DFT results

CaMgH4 (P21/m, #11), biaxially strained by -0.75% in the (010) plane by PET-OMat-S (machine-learned potential) (remark: without LO-TO splitting) → ω_max(Γ) 1384 1/cm
Li4OS (P-43m, #215) by PBEsol+D3(BJ) (remark: without LO-TO splitting) → ω_max(Γ) 764 1/cm
ordered AlP0.5Sb0.5 (R3m, #160) by revTPSS (remark: without LO-TO splitting) → ω_max(Γ) 413 1/cm
2H-CuInO2, uniaxial [0001] strain of +2% by PET-OMAD-S (machine-learned potential) (remark: without LO-TO splitting) → ω_max(Γ) 673 1/cm [observed: unstrained CuInO2 (3-layer polytype, R-3m): highest zone-centre phonon = 678 cm⁻¹ (powder, Raman)]
ω-Ti, uniaxial [11-20] strain of +0.5% by GFN1-xTB (tight binding) (remark: without LO-TO splitting) → ω_max(Γ) 280 1/cm
rock-salt LaTe (Fm-3m) by MS2 (remark: without LO-TO splitting) → ω_max(Γ) 153 1/cm
Cu2O (Pn-3m) by DFT-r2SCAN (remark: without LO-TO splitting) → ω_max(Γ) 646 1/cm [observed: highest zone-centre phonon = 79 meV, or 637 cm⁻¹ (Γ4- (Γ15-) mode)]
ordered ZnS0.5Se0.5 (P-4m2, #115), biaxially strained by +3% in the (100) plane by DFT-PBEsol (remark: without LO-TO splitting) → ω_max(Γ) 271 1/cm
NbN (Fm-3m, #225) by TPSS (remark: without LO-TO splitting) → ω_max(Γ) 424 1/cm
ZrSnS4 (P2/m), at 2 GPa by DFT (LDA) (remark: without LO-TO splitting) → ω_max(Γ) 342 1/cm
ordered HgSe0.25Te0.75 (I-42m, #121) by Stillinger-Weber (force field) (remark: without LO-TO splitting) → ω_max(Γ) 200 1/cm
BiNbO4 (Cmmm, #65) by DFT-PBE (remark: without LO-TO splitting) → ω_max(Γ) 714 1/cm [observed: BiNbO4 (Pnna): highest zone-centre phonon = 894 cm⁻¹ (powder, Raman scattering at room temperature)]